Simulation summary

| Crystal | Space group | Case | Method | Remark | Result | observed |
|---|---|---|---|---|---|---|
| HoB2 | #191 | (0001) biaxial strain, ε = +1% | PBE | - | a 3.296 Å; cell parameter along the c axis 3.841 Å; ρ 8.575 g/cm^3; nearest-neighbor distance averaged over all atoms 2.170 Å; smallest first-neighbour distance of boron 1.903 Å; longest center-to-vertex distance in the B coordination polyhedron 1.903 Å | unstrained HoB2 (AlB2 type, P6/mmm): a = 3.273 Å, density 8.8 g/cm³ (calculated from lattice constants) |
| VSnS4 | #10 | - | PBE+D3(BJ) | not the ground state | electronic DOS in a window of about ±0.4 eV centered on the Fermi energy 0.511 states/eV per atom; largest local spin magnetic moment μ_spin 0.805 μB | - |
| MnSnNAs | #156 | same cell size and shape as MnSnNSb | RPBE | - | net magnetization 0.7 Bohr magnetons per atom | - |
| Ba2SnTiO6 | #123 | (001) biaxial strain, ε = -3% | HSE06 | - | theoretical direct gap Eg,dir 3.540 eV | - |
| GaAlSb2 | R3m | - | GLLB-SC | - | electron effective mass 0.05 m₀ | - |
| Cu | - | - | PBEsol | - | volume 11 Å3/atom | volume 11.60 Å³/atom (diffraction) |
| Zr10Sn7 | #162 | - | PBE | - | electronic DOS in a window of about ±0.4 eV centered on the Fermi energy 0.656 states/eV per atom | - |
| Cu2CoSnSe4 | #5 | +3% biaxial strain parallel to (001), zero out-of-plane strain | PBE | - | nearest-neighbor distance averaged over all atoms 2.475 Å; smallest first-neighbour distance of tin 2.672 Å; longest center-to-vertex distance in the Sn coordination polyhedron 2.689 Å | - |
| ordered Sn0.625Si0.375 | #156 | (0001) biaxial strain, ε = +1.5% | MACE-MPA-0 (machine-learned potential) | - | volume 30 Å3/atom | - |
| β-Si3N4 | - | +1.6% biaxial strain parallel to (0001), zero out-of-plane strain | mBJ | - | theoretical energy band gap 5.7 eV | unstrained Si3N4 (amorphous): band gap 5.0 eV (approximate value) |
| CoB | Pnma | - | r2SCAN | - | a 5.116 Å; lattice constant b 3.044 Å; cell parameter along the c axis 3.886 Å; ρ 7.654 g/cm^3; nearest-neighbor distance averaged over all atoms 1.951 Å | a = 5.25, b = 3.042, c = 3.956 Å (powder X-ray diffraction, on the paper's own axes), density 7.25 g/cm³ (291 K) |
| Ta2O5 | #65 | - | r2SCAN | - | softest optical mode frequency at q = 0 (negative if unstable) -34.33 cm-1; average electronic part of the relative permittivity 4.885; direction-averaged n(0) 2.210 | Ta2O5 (phase not stated): electronic permittivity 4.84 (from refractive index squared), refractive index 2.24 (single crystal, at 514.5 nm) |
| Ga3P2As | #156 | - | PBEsol+D3 | - | volume 21 Å3/atom | - |
| VSnSe4 | - | sheet | WC | doubtful | electron spin polarization in an energy window around EF 34.82 % | - |
| D022 VNi3 | I4/mmm | at 16 GPa | PBE | - | a 3.453 Å; cell parameter along the c axis 7.062 Å; ρ 8.953 g/cm^3; nearest-neighbor distance averaged over all atoms 2.442 Å; smallest first-neighbour distance of nickel 2.442 Å; longest center-to-vertex distance in the Ni coordination polyhedron 2.469 Å | VNi3 (TiAl3 type (DO22), I4/mmm) at ambient pressure: a = 3.55 Å |
| Nb3CrC2 | #8 | - | PBE | - | electronic DOS in a window of about ±0.2 eV centered on the Fermi energy 0.607 states/eV per atom | - |
| Zn2InAl3O8 | Cm | - | SevenNet-0 (machine-learned potential) | without LO-TO splitting | maximum zone-center phonon frequency (no LO-TO splitting) 674 cm-1 | - |
| Pt2NiCuAl5 | #156 | uniaxially strained by -1.5% along [0001] | PBEsol | - | average lateral strain 0.771 % | - |
| AgBP2S6 | - | 2D sheet, biaxial strain ε∥ = -0.75% | PBEsol | - | directional harmonic mean hole mass ⟨1/mh*⟩⁻¹ 1.017 m₀ | - |
| PbSnCl4 | #166 | - | PBE | - | directional harmonic mean hole mass ⟨1/mh*⟩⁻¹ 1.642 m₀ | - |
| Ca2VN3 | #15 | - | PBEsol | - | smallest first-neighbour distance of vanadium 1.740 Å; longest center-to-vertex distance in the V coordination polyhedron 1.859 Å | - |
| K4MgCo3F12 | C2 | - | PBE+U | - | largest local spin magnetic moment μ_spin 2.800 μB | - |
| body-centered cubic Ag | - | - | PBE | - | electronic DOS in a window of about ±0.2 eV centered on the Fermi energy 0.290 states/eV per atom; Fermi velocity averaged over the Fermi surface 13.62 10⁵ m/s; elastic stiffness constant C11 84.15 GPa; elastic stiffness constant C12 93.32 GPa; elastic stiffness constant C44 53.77 GPa | - |
| HfNiGeSi | Pm | - | PET-OMat-S (machine-learned potential) | - | volume 16 Å3/atom | - |
| ordered CdTe0.25S0.25Se0.5 | #156 | (0001) biaxial strain, ε = -1.5% | PET-MAD-S 1.6 (machine-learned potential) | - | volume 29 Å3/atom | - |
| rock-salt TlBr | Fm-3m | on the lattice of TlCl | HSE06@PBE | - | theoretical direct gap Eg,dir 2.473 eV | unstrained TlBr (Pm-3m): smallest direct gap 3.05 eV (optical) |
| LaYAl2O6 | #155 | - | LDA | doubtful: it includes the strain energy of another functional's geometry | formation energy from the elements -3.7 eV/atom | - |
| ordered W0.5Mo0.5 | #166 | at 9 GPa | SevenNet-l3i5 (machine-learned potential) | doubtful: it relaxed to a cell whose proportions differ from the given one's by over 8%; without LO-TO splitting | maximum zone-center phonon frequency (no LO-TO splitting) 183 cm-1 | - |
| Ti4Al3Ru | #229 | - | PET-OMat-S (machine-learned potential) | without LO-TO splitting | maximum zone-center phonon frequency (no LO-TO splitting) 365 cm-1 | - |
| YInGa2O6 | #164 | (0001) biaxial strain, ε = +3% | LAK | - | directional harmonic mean hole mass ⟨1/mh*⟩⁻¹ 2.101 m₀ | - |
| ordered Mo0.875W0.125 | #229 | uniaxially strained by -2% along [001] | MACE-MPA-0 (machine-learned potential) | - | total energy per atom referenced to zero strain 8.236 meV/atom; uniaxial stress σ (positive in tension) -8.330 GPa | - |
| ordered W0.5Mo0.5S2 | #160 | +2.25% biaxial strain parallel to (0001), zero out-of-plane strain | GFN1-xTB (tight binding) | doubtful: it relaxed to a cell whose proportions differ from the given one's by over 8% | electron effective mass 0.79 m₀ | - |